compound & symmetry & case & theory & remark & E$_{form}$ [eV atom⁻¹] & observed \\
\hline
rhombohedral ordered Hf$_{0.5}$Zr$_{0.5}$O$_2$ & R$\bar{3}$m, rhombohedral & - & GGA-PBE & - & -3.36 & - \\
orthorhombic InAl$_2$P$_3$ & Imm2, orthorhombic & - & MACE-MPA-0 (machine-learned potential) & - & -0.49 & - \\
rhombohedral VSeTe & R3m, rhombohedral & - & r²SCAN & doubtful: it includes the strain energy of another functional's geometry & -0.58 & - \\
monoclinic GaAlSe$_3$ & C2/m, monoclinic & - & GGA-PBE & - & -0.64 & - \\
CdLaPd & P-62m & - & GGA-PBEsol & - & -0.67 & - \\
TiSi2 & I4/mmm & - & GGA-PBE & doubtful: it includes the strain energy of another functional's geometry & -0.35 & TiSi2 (Fddd): formation enthalpy -160 kJ/mol (mass spectrometry) \\
tetragonal Mo$_2$CoNi & P4/mmm, tetragonal & - & PET-OMat-S (machine-learned potential) & - & 0.18 & - \\
rhombohedral KLiBi$_2$O$_6$ & R32, rhombohedral & - & GGA-PBEsol & - & -1.17 & - \\
Mg2SnSiO6 & R3 & - & LDA & doubtful: it includes the strain energy of another functional's geometry & -2.74 & - \\
rhombohedral ZnLa$_2$TiO$_6$ & R$\bar{3}$, rhombohedral & - & GGA-PBE & - & -2.95 & - \\
ScInSb$_2$Te$_6$ & - & two-dimensional crystal & PET-OMat-S (machine-learned potential) & - & -0.42 & - \\
monoclinic ordered Cd$_{0.75}$Zn$_{0.25}$Se & Pm, monoclinic & - & PBEsol+D3(BJ) & doubtful: it includes the strain energy of another functional's geometry & -0.48 & - \\
tetragonal calcium disulfide & I4/mmm, tetragonal & - & GGA-PBE & - & -1.24 & - \\
chernovite (yttrium arsenate) & - & - & GGA-PBEsol & doubtful: it includes the strain energy of another functional's geometry & -2.42 & - \\
Co2NiRh2CuAl6 & Pmm2 & - & LDA & doubtful: it includes the strain energy of another functional's geometry & -0.72 & - \\
tetragonal Ba$_4$SrSn$_5$O$_{15}$ & P4/mmm, tetragonal & - & LDA & - & -2.55 & - \\